Simulation summary

## Li [Im-3m, #229]
r2SCAN+D3 results
cell volume per atom: 20.1 Å3/atom
measured: volume 21.61 Å³/atom (293 K, diffraction)

## beta-Ba2TiO4
optB86b-vdW results
E_form: -3.23 eV/atom
measured: formation enthalpy -2243 kJ/mol (298 K)

## Cs3Nb2AsSe11 [Cc, #9]
LDA results
cell volume per atom: 28.8 Å3/atom
measured: volume 31.08 Å³/atom (diffraction)

## LiF
PBE results
lattice parameter a: 4.068 Å
measured: a = 4.027 Å (single crystal, from 2d spacing of (200) planes)

## LaFe4Sb12 [Im-3, #204]
r2SCAN+D3 results
longitudinal sound speed: 4.68 km s⁻¹
shear sound velocity: 2.90 km s⁻¹
T_Debye: 337 K
measured: longitudinal speed of sound 4.6 km/s (skutterudite, 298 K, 99% dense), transverse speed of sound 2.71 km/s (skutterudite, 298 K, 99% dense), Debye temperature 305 K

## chalcopyrite CuInSe2 [I-42d]
vdW-DF2 results
C33: 56.7 GPa
C44: 25.1 GPa
C66: 25.3 GPa

## tetragonal PbTiO3 [P4mm], on the r2SCAN structure
LC-ωPBE results
computed smallest direct gap: 8.68 eV

## B4C [Cm, #8]
r2SCAN-L results
E_form: -0.12 eV/atom
measured: B4C (R-3m): formation enthalpy -17.1 kcal/mol (298 K)